Q: What does DFT-HSE06 give for Ir1 Pt3 Si8 (No. 221)?
A: The lowest q = 0 optical phonon frequency ν$_{opt}$ (minus sign if imaginary) is 108.6 cm-1.

Task: estimate the DFT (LDA) result for Cu3 V1 (No. 221) (on the lattice of VIr3).
Answer: magnetization M 0.7 μ_B/atom

Task: estimate the TASK result for Br6 H1 Os1 (No. 12) (at 8 GPa).
Answer: computed bandgap 0.5 eV

Q: What does OFR2 give for Mg1 Y3 (No. 221)?
A: The density of electronic states g(E) within roughly 0.2 eV on either side of the Fermi level is 1.613 states/eV per atom and the mean Fermi velocity ⟨v$_F$⟩ is 2.048 10⁵ m/s.

Task: estimate the SevenNet-l3i5 (machine-learned potential) result for Fe1 Mn3 Ni2 (No. 123) (-1.5% biaxial strain in the (110) plane) (remark: doubtful: it relaxed to a cell whose proportions differ from the given one's by over 8%; without LO-TO splitting).
Answer: top zone-centre optical mode 271 cm-1

Task: estimate the DFT-HSE06 result for double perovskite Ba$_2$ScSbO$_6$ (+2.25% biaxial strain in the (001) plane, other dimensions held).
Answer: computed lowest direct band-gap energy E$_{dir}$ 4.949 eV
When unstrained Ba2ScSbO6 (Fm-3m) is measured, the band gap is 4.2 eV (powder, diffuse reflectance).

Q: What does DFT (LDA) give for As1 Ga1 In1 P1 (No. 25)?
A: The formation energy per atom is -0.3 eV/atom.

Q: What does DFT-r2SCAN give for InBi (P4/nmm)?
A: The a is 4.873 Å, the unit-cell parameter c is 5.310 Å, the density ρ is 8.529 g/cm^3, the mean nearest-neighbour distance is 3.088 Å and the minimum nearest-neighbour distance for Bi is 3.088 Å.
Experimentally, it has a = 5 Å (tetragonal PbO (B10) type, X-ray diffraction).

Task: estimate the rVV10 result for Pd2 Pt1 Sn1 (No. 123).
Answer: formation energy per atom -0.4 eV/atom

Q: What does GAM give for Cs4Br3I (Cmmm) (remark: doubtful: it includes the strain energy of another functional's geometry)?
A: The formation energy per atom is -1.8 eV/atom.

Task: estimate the DFT-HSE06 result for Al3 Mo3 Nb2 Ta1 Ti3 (No. 35).
Answer: transverse wave speed c$_T$ in a polycrystalline solid 3.430 km/s and Debye temperature from elastic wave velocities 448.8 K

Q: What does PET-OMat-S (machine-learned potential) give for Au2 Ga1 Mn1 (No. 225)?
A: The formation energy per atom is -0.1 eV/atom.